DFT results

According to HSE06, a neutral As vacancy in CsH6AsC2Se2 (C2/c) (48-atom cell) has a calculated widest band gap in the vicinity of the Fermi level of 1.738 eV, a calculated occupied-unoccupied gap of 1.738 eV, a total magnetization of the cell of 1 μ_B and a largest on-site spin moment of 0.295 μ_B.
At the r²SCAN level, lead substituting for thallium in rhombohedral Sr$_{2}$TlSbO$_{6}$ (R-3, rhombohedral) (1/4 substitution) shows a calculated widest band gap in the vicinity of the Fermi level of 1.238 eV and a calculated occupied-unoccupied gap of 0.000 eV.
At the r²SCAN level, alpha-RbN3 (I4/mcm) shows a calculated widest band gap in the vicinity of the Fermi level of 4.702 eV and a calculated occupied-unoccupied gap of 4.702 eV.
According to LAK, Bi substituting for Se in Ag3AuSe2 (I4132) (1 in 8) has a calculated widest band gap in the vicinity of the Fermi level of 0.213 eV and a calculated occupied-unoccupied gap of 0.000 eV. When undoped Ag3AuSe2 (I4132) is measured, the band gap is 0.9 eV (powder, diffuse reflectance).
At the PBEsol0 level, tetragonal scandium silver selenide (ScAgSe$_{2}$) (P-42$_{1}$m, tetragonal) shows a calculated widest band gap in the vicinity of the Fermi level of 2.008 eV and a calculated occupied-unoccupied gap of 2.008 eV.
At the LDA level, Rh substituting for Se in beta-GaSe (P63/mmc) (1 in 16) shows a calculated widest band gap in the vicinity of the Fermi level of 0.654 eV and a calculated occupied-unoccupied gap of 0.000 eV. In experiments on undoped GaSe (hexagonal, P63/mmc), the band gap is 2.09 eV.
At the r²SCAN level, a neutral Se-on-S antisite in Pb4SSeTe2 (P2/m) (32-atom cell) shows a calculated widest band gap in the vicinity of the Fermi level of 0.842 eV and a calculated occupied-unoccupied gap of 0.842 eV.
At the r2SCAN+rVV10 level, I substituting for Se (site 2 of 3) in monoclinic As2Se3 (P21/c) (1 in 24) shows a calculated widest band gap in the vicinity of the Fermi level of 0.567 eV and a calculated occupied-unoccupied gap of 0.530 eV. Experimentally, undoped As2Se3 (P21/c) has a band gap of 1.8 eV.
At the r²SCAN level, indium substituting for strontium in cubic strontium aluminum niobate (Fm-3m, cubic) (1/8 substitution) shows a calculated widest band gap in the vicinity of the Fermi level of 1.466 eV and a calculated occupied-unoccupied gap of 0.438 eV.
At the GGA-PBEsol level, Hg substituting for Cd (next to 2 S and 2 Se) in Cd3ZnS3Se (Amm2) (1 in 12) shows a calculated widest band gap in the vicinity of the Fermi level of 0.627 eV and a calculated occupied-unoccupied gap of 0.627 eV.
At the HSE06 level, niobium substituting for aluminum in hexagonal silver aluminum oxide (P6$_{3}$/mmc, hexagonal) (1/8 substitution) (remark: doubtful) shows a calculated widest band gap in the vicinity of the Fermi level of 1.249 eV. In the lab, undoped AgAlO2 (Pna21) shows a band gap of 2.95 eV (powder).
According to HSE06, a neutral silver-on-iron antisite in hexagonal silver copper iron oxide (AgCuFe$_{2}$O$_{4}$) (P-6m2, hexagonal) (32-atom supercell) (remark: doubtful: the moment doesn't fit the electron count, so bands are partly filled on this k-mesh) has a calculated widest band gap in the vicinity of the Fermi level of 0.753 eV, a calculated occupied-unoccupied gap of 0.000 eV, a total magnetization of the cell of 34.5 μ_B and a largest on-site spin moment of 4.218 μ_B.